Formula & System & Functional & Calculated smallest direct gap [eV] & measured \\
\hline
zinc-blende aluminium nitride & at 3 GPa & DFT-HSE06 & 5.731 & AlN (F-43m): smallest direct gap 5.93 eV (film, spectroscopic ellipsometry) \\